| Crystal | Symmetry | experiment | Functional | Result |
|---|---|---|---|---|
| Ba3Ag2Sn4 | C2/m, #12 | - | r2SCAN | density of states at the Fermi level with spin-orbit coupling 0.60 per eV per atom |
| TiSe2 | P63mc | TiSe2 (P-3m1): plasma energy 0.992 eV (single crystal, in the basal plane, 300 K, Drude-Lorentz fit to infrared reflectance) | r²SCAN+rVV10 | Drude plasma energy ħΩ_p 1.55 eV; rms Fermi velocity ⟨v_F²⟩^(1/2) 3.03 ×10⁵ m/s; bulk resistivity × electron mean free path 78.3 ×10⁻¹⁶ Ω m²; lowest Drude plasma frequency 0.20 eV; largest principal plasma frequency 1.90 eV; figure of merit ρλ along the optimal transport axis 52.8 ×10⁻¹⁶ Ω m² |